We ran PET-OMat-S (machine-learned potential) on neutral In on the P site (In_P) in In5NP4 (space group I-4) (30-atom supercell, elemental reference states) and found that its E_f is 2.36 eV. We ran HSE06 on Sc3InGaN5 (space group Imm2) and found that its formation energy is -1.16 eV per atom. We ran LDA on ZnHgMgTe3 (space group Cm) (remark: doubtful: it includes the strain energy of another functional's geometry) and found that its formation energy is -0.44 eV per atom. When the (100) surface of Mn2PuSi2 (space group I4/mmm) (slab thickness = 7.6 Å) is calculated with PBEsol+SOC, the work function is 4.02 eV. When Ni3Co (space group Imm2) is calculated with MEAM (force field), the V/N is 11.0 Å^3/atom. We ran r2SCAN on InKTe2 (space group I4/mcm) and found that its V/N is 35.2 Å^3/atom. Experiment gives it a volume of 33.53 Å³/atom (diffraction). When a substitutional Ag impurity at the Ca site (Ag_Ca) in Ca2TeF2 (space group I4/mmm) (substitution level 1/10) is calculated with WC, the theoretical width of the largest electronic gap close to EF is 1.194 eV and the theoretical gap between the highest occupied and lowest unoccupied levels is 0.000 eV. We ran MACE-MPA-0 (machine-learned potential) on CaSrSO (space group I4_1md) (remark: doubtful: the cell and its end members may not have kept one structure) and found that its energy relative to the composition-weighted average of SrCaO2 and SrCaS2 in their I41/amd forms is 122.6 meV/atom.